The point defect Cu_Al (site 2 of 2) in rhombohedral Al4C3 (sublattice concentration 1/16) was studied in GGA-PBEsol, where its computed largest energy gap near the Fermi level equals 1.725 eV and its computed E_LUMO − E_HOMO equals 0.000 eV. In the lab, undoped Al4C3 (R-3m) shows a band gap of 2.0 eV (approximate value). Within r2SCANh, the neutral point defect Vac_O (next to 1 Bi, 1 Ir and 1 Sc) in Sc2IrBiO8 [Cmmm, #65] (24-atom host supercell) (remark: not the ground state; doubtful) is found to have a computed largest energy gap near the Fermi level of 1.318 eV. Within HSE, the point defect P_O (next to 5 Li and 1 U) in Li4UO5 [I4/m, #87] (sublattice concentration 1/20) (remark: doubtful) is found to have a computed largest energy gap near the Fermi level of 1.522 eV. Within vdW-DF2, the point defect Ag_Mg (4-fold site) in CaMg2PBi [P3m1, #156] (sublattice concentration 1/18) is found to have a computed largest energy gap near the Fermi level of 0.624 eV and a computed E_LUMO − E_HOMO of 0.000 eV. Within evGW@r2SCAN, Sn2ZnO3 [Pmmn, #59] is found to have a computed largest energy gap near the Fermi level of 1.816 eV and a computed E_LUMO − E_HOMO of 1.816 eV. Within HSE, the point defect P_Se (site 1 of 6) in CdZn5Se6 [Cm, #8] (sublattice concentration 1/18) is found to have a computed largest energy gap near the Fermi level of 2.099 eV and a computed E_LUMO − E_HOMO of 0.000 eV. Experimentally, undoped CdZn5Se6 (alloy, F-43m) has a band gap of 2.43 eV (295 K, free-exciton photoluminescence). Rb2SrCdAs2 [P-4m2, #115] was studied in HSE, where its computed largest energy gap near the Fermi level equals 1.125 eV and its computed E_LUMO − E_HOMO equals 1.125 eV. The point defect Mo_Sc in rock-salt ScN [Fm-3m, #225] (sublattice concentration 1/16) was studied in r²SCAN, where its computed largest energy gap near the Fermi level equals 0.261 eV and its computed E_LUMO − E_HOMO equals 0.000 eV. Experiment gives undoped ScN (Fm-3m) a band gap of 0.9 eV. Within evGW@r2SCAN, the point defect B_C in PbCO2Cl [C2/m, #12] (sublattice concentration 1/8) is found to have a computed largest energy gap near the Fermi level of 3.594 eV and a computed E_LUMO − E_HOMO of 3.594 eV. Within LDA, the neutral point defect Vac_Ba in Cs2BaI4 [C2/m, #12] (28-atom host supercell) is found to have a computed largest energy gap near the Fermi level of 2.097 eV and a computed E_LUMO − E_HOMO of 0.962 eV. Within rev-vdW-DF2, the point defect Si_N in AgH4WNS4 [I-4, #82] (sublattice concentration 1/4) is found to have a computed largest energy gap near the Fermi level of 1.720 eV and a computed E_LUMO − E_HOMO of 0.000 eV. The neutral point defect Se_Cl in a sheet of AsSeCl (36-atom host supercell) was studied in TASK, where its computed largest energy gap near the Fermi level equals 1.912 eV and its computed E_LUMO − E_HOMO equals 0.000 eV.